DFT results

Compound	Space group	Case	Functional	Remark	Result	expt.
Pt2ZrSe6	P-3m1	+2% strain applied along the [1-100] axis	PBE+D3(BJ)	-	density of states N(E) averaged over approximately EF ± 0.2 eV 0.152 states/eV per atom; strain energy per atom 3.178 meV/atom; stress along the uniaxial loading direction (positive for tension) 2.401 GPa	-
RuRh2CoAl4	P4mm	-0.75% biaxial strain in the (001) plane	WC	-	density of states N(E) averaged over approximately EF ± 0.2 eV 0.293 states/eV per atom	-
Cr3WN4	P-6m2	-2.4% (11-20) biaxial strain, out-of-plane dimension fixed	PBE	doubtful	density of states N(E) averaged over approximately EF ± 0.2 eV 0.630 states/eV per atom; strain energy per atom 29.98 meV/atom; average in-plane stress (tensile positive) -23.85 GPa	-
GaInPSb	P3m1	+4.5% [1-100]/[11-20] shear strain	PW91	-	density of states N(E) averaged over approximately EF ± 0.2 eV 0.166 states/eV per atom; mean carrier speed at the Fermi energy 3.536 10⁵ m/s	-
B2 nickel monoaluminide	Pm-3m	-	PBEsol	-	density of states N(E) averaged over approximately EF ± 0.2 eV 0.414 states/eV per atom; isotropic shear modulus μ (Hill approximation) 78.18 GPa; Hill-averaged Young's modulus 204.1 GPa; C11 223.9 GPa; C12 149.7 GPa; C44 128.1 GPa	shear modulus = 71.5 GPa (B2, 298 K), Young's modulus = 206 GPa (B2), C11 = 212 GPa (B2, single crystal, 298 K), C12 = 135.4 GPa (single crystal), C44 = 116 GPa
SrGeCO	P3m1	-	PBEsol	-	density of states N(E) averaged over approximately EF ± 0.2 eV 0.933 states/eV per atom; mean carrier speed at the Fermi energy 2.057 10⁵ m/s	-
PtZrSe4	P-3m1	-	LDA (VWN)	-	density of states N(E) averaged over approximately EF ± 0.2 eV 0.184 states/eV per atom	-
Ni3Pt3FePd	P-4m2	-	PBE	-	density of states N(E) averaged over approximately EF ± 0.2 eV 0.951 states/eV per atom; electron spin polarization in an energy window around EF -44.32 %; highest spin magnetic moment among all atomic sites 3.098 μB	-
Al3NiW	I4mm	-	r2SCAN	-	density of states N(E) averaged over approximately EF ± 0.2 eV 0.584 states/eV per atom	-
NbLiNaO2	P3m1	under an applied pressure of 10 GPa	revTPSS	-	density of states N(E) averaged over approximately EF ± 0.2 eV 0.324 states/eV per atom	-
rhodium monosilicide	P2_1/c	(100)-plane biaxial strain: -0.5%	vdW-DF-cx	doubtful	density of states N(E) averaged over approximately EF ± 0.2 eV 0.089 states/eV per atom	-
D022 Pd3V	-	-	PBEsol	-	density of states N(E) averaged over approximately EF ± 0.2 eV 0.836 states/eV per atom; mean carrier speed at the Fermi energy 2.902 10⁵ m/s; electron spin polarization in an energy window around EF 20.81 %; highest spin magnetic moment among all atomic sites 0.343 μB	-
Bi2AlIn	P3m1	-	PBEsol	doubtful	density of states N(E) averaged over approximately EF ± 0.2 eV 0.035 states/eV per atom	-
PbSi3Ge4	P3m1	-	r2SCAN+rVV10	-	density of states N(E) averaged over approximately EF ± 0.2 eV 0.142 states/eV per atom	-
fluorite-type CoSi2	Fm-3m	-	PBEsol	-	density of states N(E) averaged over approximately EF ± 0.2 eV 0.349 states/eV per atom; mean carrier speed at the Fermi energy 7.438 10⁵ m/s	-
Si2CGe	P3m1	+2.4% [11-20] uniaxial strain, lateral dimensions fixed	PBEsol	-	density of states N(E) averaged over approximately EF ± 0.2 eV 0.176 states/eV per atom; stress along the uniaxial loading direction (positive for tension) 3.834 GPa	-